1. Sc<sub>5</sub>Nb<sub>2</sub>C<sub>7</sub> (space group Cmmm, No. 65): PBEsol computed band gap E<sub>g</sub> 0.00 eV
2. Cd<sub>3</sub>Ru<sub>2</sub>O<sub>9</sub> (space group P-1, No. 2): HSE06 computed band gap E<sub>g</sub> 1.63 eV
3. In<sub>8</sub>Se (space group I4/mmm, No. 139): r2SCAN+rVV10 computed band gap E<sub>g</sub> 0.00 eV
4. InAsO<sub>3</sub> (space group Pnma, No. 62): HSE06 computed band gap E<sub>g</sub> 3.33 eV
5. zinc-blende ZnSe (space group F-43m): r2SCAN+rVV10 computed band gap E<sub>g</sub> 1.88 eV; vs observed: band gap = 2.6 eV (cubic)
6. perovskite TmGaO<sub>3</sub>: DD-RSH-CAM (remark: 4f levels left out) computed band gap E<sub>g</sub> 7.07 eV
7. n = 3 Ruddlesden–Popper Sr<sub>4</sub>Ti<sub>3</sub>O<sub>10</sub>: HSE06 computed band gap E<sub>g</sub> 3.38 eV; vs observed: Sr4Ti3O10 (I4/mmm): band gap = 3.39 eV (film, 49.3 nm, in the basal plane, ellipsometry and reflectivity)
8. Cu<sub>2</sub>ZnSiTe<sub>3</sub>S (space group Cm, No. 8): HSE06 computed band gap E<sub>g</sub> 1.12 eV
9. strontium pyroniobate (space group Cmcm, No. 63): r2SCANh computed band gap E<sub>g</sub> 3.67 eV; vs observed: Sr2Nb2O7 (layered perovskite, Cmc21): band gap = 4.0 eV
10. Sr<sub>5</sub>Ni<sub>2</sub>Sb (space group I4/mcm, No. 140): r2SCAN computed band gap E<sub>g</sub> 0.00 eV
11. wurtzite zinc telluride (space group P6<sub>3</sub>mc, No. 186): r2SCAN+rVV10 computed band gap E<sub>g</sub> 1.85 eV; vs observed: ZnTe (P63mc): band gap = 2.3 eV (nanostructure, micro-photoluminescence of single nanowires at room temperature)
12. NaLaMgWO<sub>6</sub> (space group C2/m, No. 12): HSE06 computed band gap E<sub>g</sub> 4.68 eV
13. AgTeO<sub>3</sub> (space group P2<sub>1</sub>/m, No. 11): DD-r2SCANH with spin-orbit coupling computed band gap E<sub>g</sub> 3.31 eV
14. BaFeF<sub>4</sub> (space group Cmc2<sub>1</sub>, No. 36): HSE06 computed band gap E<sub>g</sub> 4.01 eV
15. SrPd<sub>4</sub>Al<sub>8</sub> (space group I4/mmm, No. 139): revTPSS computed band gap E<sub>g</sub> 0.00 eV
16. Cr2F5 (space group C2/c): HSE06 computed band gap E<sub>g</sub> 2.57 eV
17. Mg2In2Se5 (space group P-3m1): r2SCAN+rVV10 computed band gap E<sub>g</sub> 1.06 eV
18. KPb<sub>4</sub>S<sub>5</sub> (space group I4/m, No. 87): r2SCAN+rVV10 computed band gap E<sub>g</sub> 0.00 eV
19. ordered Mg<sub>0.25</sub>Cd<sub>0.25</sub>Zn<sub>0.5</sub>Te (space group I-4, No. 82): HSE06 computed band gap E<sub>g</sub> 2.22 eV
20. Sr<sub>5</sub>NbN<sub>5</sub> (space group Pbcm, No. 57): HSE06 computed band gap E<sub>g</sub> 2.08 eV
21. Y<sub>3</sub>RuCu<sub>2</sub> (space group P4/mmm, No. 123): r2SCAN computed band gap E<sub>g</sub> 0.00 eV
22. NdAgOS (space group P4/nmm, No. 129): HSE06 (remark: 4f levels left out) computed band gap E<sub>g</sub> 2.24 eV
23. TeO2 (space group P212121): HSE06 computed band gap E<sub>g</sub> 4.26 eV; vs observed: TeO2 (amorphous): optical gap = 3.79 eV (bulk glass)
24. Cd<sub>4</sub>O<sub>3</sub>Se (space group I-42m, No. 121): r2SCAN computed band gap E<sub>g</sub> 0.09 eV
25. AgHg<sub>2</sub>AlTe<sub>4</sub> (space group I-42m, No. 121): HSE06 computed band gap E<sub>g</sub> 0.92 eV
26. lithium metagermanate (space group Cmc2<sub>1</sub>, No. 36): TASK computed band gap E<sub>g</sub> 5.63 eV; vs observed: optical gap = 6.0 eV
27. GaGe<sub>2</sub>As (space group I-42d, No. 122): HSE06 computed band gap E<sub>g</sub> 0.64 eV
28. spinel CdAl2O4 (space group Fd-3m): r2SCAN computed band gap E<sub>g</sub> 3.42 eV
29. Ba<sub>2</sub>Hf<sub>7</sub>O<sub>16</sub> (space group R-3, No. 148): PBE0 computed band gap E<sub>g</sub> 6.48 eV
30. InGa7As8 (space group F-43m): DD-RSH-CAM with spin-orbit coupling computed band gap E<sub>g</sub> 1.08 eV
31. ordered CaGe<sub>0.5</sub>Si<sub>0.5</sub>N<sub>2</sub> (space group Pc, No. 7): r2SCAN computed band gap E<sub>g</sub> 3.28 eV
32. Hf3GaN (space group Cmcm): r2SCAN computed band gap E<sub>g</sub> 0.00 eV